First-principles data

At the r2SCAN meta-GGA level, B1 magnesium monosulfide shows a theoretical Kane energy of the transition across the least direct gap of 15.59 eV.

At the r2SCANh level, tetragonal Mg₃CaSiN₄ (I4₁/a, tetragonal) shows an energy of formation of -1.2 eV per atom.

At the r2SCAN+rVV10 level, tetragonal CdLi₂I₄ (I4̄2m, tetragonal) shows a net moment of 0.0 μB per atom.

At the r2SCAN meta-GGA level, rhombohedral Ta₁₅Rb₂O₃₂ (R3̄, rhombohedral) shows a net moment of 0.0 μB per atom.

At the r2SCAN meta-GGA level, orthorhombic ZnSc₄S₂ (Cmcm, orthorhombic) shows a spread of the superconducting gap over the Fermi surface in r2SCAN, with any correction for spin-orbit coupling of 33 %, a London penetration depth without defects in r2SCAN, with any correction for spin-orbit coupling of 93 nm, a coherence length without defects in r2SCAN, with any correction for spin-orbit coupling of 198 nm, a product of λ and the phonons' mean square energy in r2SCAN, with any correction for spin-orbit coupling of 233 meV², a logarithmic mean energy of the phonons that couple in r2SCAN, with any correction for spin-orbit coupling of 16.6 meV and a thermodynamic critical field at 0 K of 14 mT.

At the r2SCAN meta-GGA level, orthorhombic Ti₅CaO₁₁ (Pnma, orthorhombic) shows a density of 3.75 g/cm³, an energy above competing phases of 1 meV/atom and a cohesive energy of 6.70 eV/atom.

At the Meep, on r2SCAN level, monoclinic MoIrO₆ (P2₁/c, monoclinic) shows a wire-grid extinction ratio at 365 nm of 9.5 dB and a wire-grid transmittance at 365 nm of 66 %.

According to r2SCAN meta-GGA, tetragonal Ga₂Sc₄O (I4/mmm, tetragonal) has a shear modulus of 60 GPa and a Young's modulus of 149 GPa.

According to HSE06 hybrid DFT, wurtzite-stannite copper zinc tin sulphide (remark: without LO-TO splitting) has a top optical phonon of 366 cm⁻¹. In experiments on Cu2ZnSnS4 (I-4), the highest zone-centre phonon is 352 cm⁻¹ (single crystal, polarised Raman scattering).

At the Eliashberg theory (on r2SCAN's linear response, with PBEsol's spin-orbit correction) level, rhombohedral CuPtSr₂ (R3m, rhombohedral) shows a Sommerfeld coefficient γ in r2SCAN, with any correction for spin-orbit coupling of 8.52 mJ/(mol K²), a superconducting temperature by anisotropic Eliashberg theory in r2SCAN, with any correction for spin-orbit coupling of 0.0 K, an electron-phonon coupling λ of 0.22, a superconducting temperature by isotropic Eliashberg theory of 0.0 K, a product of λ and the phonons' mean square energy in r2SCAN, with any correction for spin-orbit coupling of 34 meV² and a logarithmic mean energy of the phonons that couple in r2SCAN, with any correction for spin-orbit coupling of 9.4 meV.

According to r2SCAN+rVV10, Ti4Fe (I4/m) has an energy of formation of -0.1 eV per atom.

According to r2SCAN, harmonic, tetragonal lithium calcium germanate (I4̄2m, tetragonal) has a lowest optical phonon at Γ (negative if imaginary) by r2SCAN of 185 cm⁻¹, a highest phonon at Γ without the LO shift by r2SCAN of 732 cm⁻¹, a lowest phonon among the waves that double the cell (negative if imaginary) by r2SCAN of 106 cm⁻¹, a most imaginary phonon (negative, or 0 if there is none) by r2SCAN of 0 cm⁻¹, a top of the phonon spectrum by r2SCAN of 819 cm⁻¹ and a mean phonon frequency by r2SCAN of 394 cm⁻¹.

At the Ziman's formula (on r2SCAN's electron-phonon coupling, with PBEsol's spin-orbit correction) level, cubic TaTi₇N₈ (Fm3̄m, cubic) shows a rise of the phonon-limited resistivity with temperature at 300 K of 0.412 % per K.

At the HSE06 hybrid DFT level, cubic In₅CuS₈ (F4̄3m, cubic) shows a theoretical band gap of 1.1 eV. As measured, In5CuS8 (alloy, Fd-3m) has a band gap of 1.28 eV (300 K, photoresponse edge of a surface barrier).

According to r2SCAN meta-GGA, the (21-30) surface of GdRu3B2 (P6/mmm) has a surface energy of 2.3 J/m².

At the r2SCAN+rVV10 level, orthorhombic WVTa (Imma, orthorhombic) shows a bulk modulus of 248 GPa.

According to r2SCAN+rVV10, the (310) tetragonal Ba₄KO₅ surface (I4/m, tetragonal) has a work function of 3.6 eV.

At the r2SCAN+rVV10 level, B6As (R-3m) shows a density of 3.61 g/cm³, an energy above competing phases of -177 meV/atom and a cohesive energy of 6.02 eV/atom. In the lab, B6As (R-3m) shows a density of 3.58 g/cm³ (rhombohedral).

According to G0W0 from r2SCAN, with spin-orbit coupling where it matters, averaged at 300 K, over all directions, orthorhombic Al₃GaN₄ (Pmn2₁, orthorhombic) has a mean hole mass by G0W0 of 1.07 mₑ.

At the r2SCAN+rVV10 level, cubic Hg₈Te₇Se (F4̄3m, cubic) shows a net moment of 0.0 μB per atom.

At the HSE06 hybrid DFT level, tetragonal HgAg₂GeTe₄ (I4̄2m, tetragonal) (temperature: 300) (remark: k-mesh untested) shows a lattice thermal conductivity in its best direction at 300 K by the Boltzmann equation in HSE06 of 0.88 W/(m K), a mean lattice thermal conductivity with one isotope of each element at 300 K by the Boltzmann equation in HSE06 of 0.89 W/(m K), a lattice thermal conductivity along a at 300 K by the Boltzmann equation in HSE06 of 0.88 W/(m K), a lattice thermal conductivity along b at 300 K by the Boltzmann equation in HSE06 of 0.88 W/(m K) and a lattice thermal conductivity along c at 300 K by the Boltzmann equation in HSE06 of 0.87 W/(m K).

According to DFT (PBEsol), the (310) tetragonal ZrHf₄N₅ surface (I4/m, tetragonal) has a surface energy of 1.7 J/m².

At the PBEsol, with the gap widened to HSE06's level, rhombohedral ditin trioxide (R3̄, rhombohedral) shows an electronic permittivity with the gap widened to HSE06's of 4.4 and a static permittivity with the gap widened to HSE06's of 10.1.

At the HSE06 hybrid DFT level, Cd4BeTe5 (I-4) shows a theoretical least direct gap of 1.91 eV.